First-principles data

According to DFT (r2SCAN), Ag2HgSnS2Se2 (Fmm2) has an average volume per atom of 26.4 Å^3/atom.
According to DFT (r2SCAN), L12 Mn₃Ge (uniaxial [001] strain of -2.4%) has an average volume per atom of 13.4 Å^3/atom.
According to WC, ordered Mg₀.₇₅Zn₀.₂₅Te (P-43m) (+4.5% isotropic strain within the (111) plane) has an average volume per atom of 33.5 Å^3/atom.
At the WC level, VW₃ (Immm) shows an average volume per atom of 15.1 Å^3/atom.
At the DFT (r2SCAN) level, MgScNS (P4/mmm) shows an average volume per atom of 14.3 Å^3/atom.
At the DFT (PBEsol) level, hawleyite (CdS) shows an average volume per atom of 24.7 Å^3/atom. In the lab, it shows a volume of 24.81 Å³/atom (diffraction).
At the hybrid DFT (HSE06) level, BaMnSO (P2₁/m) shows an average volume per atom of 20.4 Å^3/atom.
At the DFT (LDA) level, Y2GaSi2 (P4/mbm) shows an average volume per atom of 19.3 Å^3/atom.